crystal & symmetry & case & functional & remark & highest Γ-point phonon frequency [cm⁻¹] & measured \\
\hline
tetragonal CuPdPtHf & I-4m2 & +1.6% biaxial strain in the (001) plane & r2SCAN & without LO-TO splitting & 172 & - \\
δ-Ni$_3$Nb & - & +1.6% biaxial strain in the (010) plane, other dimensions held & PBEsol & without LO-TO splitting & 256 & - \\
monoclinic HfZn$_2$O$_4$ & C2/m & +0.5% biaxial strain in the (010) plane & MACE-MPA-0+D3(BJ) (machine-learned potential) & without LO-TO splitting & 704 & - \\
Heusler Ru$_2$MnSb & - & - & HISS & without LO-TO splitting & 251 & - \\
orthorhombic AuCsS & Cmcm & - & PET-OMAD-S (machine-learned potential) & without LO-TO splitting & 329 & - \\
orthorhombic CuV$_2$S$_4$ & Imm2 & at 5 GPa & PBEsol & without LO-TO splitting & 565 & - \\
orthorhombic SiSe$_2$ & Fdd2 & on the lattice of GeSe2 & MACE-MPA-0 (machine-learned potential) & without LO-TO splitting & 404 & unstrained SiSe2 (bulk chain structure of edge-sharing tetrahedra, Ibam): highest zone-centre phonon = 515 cm⁻¹ (Raman) \\
trigonal NbHfZrN$_3$ & P3m1 & -2.25% biaxial strain in the (0001) plane & PET-OMat-S (machine-learned potential) & without LO-TO splitting & 531 & - \\